We ran MACE-MPA-0 (machine-learned potential) on ZnCdMg2O4 (space group R3m) (remark: without LO-TO splitting) and found that its maximum zone-center phonon frequency (no LO-TO splitting) is 542 1/cm.
When SnZnF6 (space group P312) is calculated with r²SCAN+D3(BJ), the volume is 12.5 Å³/atom. Experimentally, SnZnF6 (R-3) has a volume of 13.55 Å³/atom (diffraction).
When Zn4CdSTe4 (space group I-4) (keeping the MgZn4STe4 lattice) is calculated with HISS, the computed band gap is 2.51 eV.
We ran LDA on BP (space group P-6m2) (uniaxial strain ∥ [1-100]: -2%) and found that its volume is 15.3 Å³/atom. When unstrained BP (F-43m) is measured, the volume is 11.77 Å³/atom (diffraction).
We ran PBEsol on Ta2Ca3O8 (space group C2/m) (remark: doubtful: two programs disagree under PBEsol) and found that its conduction-band effective mass is 0.49 m_0.
We ran r2SCAN on RuAsP (space group Pmn21) and found that its a-axis length is 2.947 Å, its lattice constant b is 5.282 Å, its lattice constant c is 6.047 Å, its ρ is 7.301 g/cm³, its average nearest-neighbour interatomic distance is 2.352 Å and its minimum first-shell coordination distance d_min of Ru is 2.346 Å. When RuAsP (loellingite, Pnnm) is measured, the density is 7.41 g/cm³ (298 K).
We ran PBEsol on ReTiSSe3 (space group P3m1) and found that its DOS within ~0.2 eV of E_F is 0.728 states/eV per atom, its spin polarization near the Fermi level is 24.14 % and its largest on-site spin moment is 0.267 Bohr magnetons.
When Hf4SiP (space group I422) is calculated with SevenNet-0 (machine-learned potential) (remark: without LO-TO splitting), the maximum zone-center phonon frequency (no LO-TO splitting) is 331 1/cm.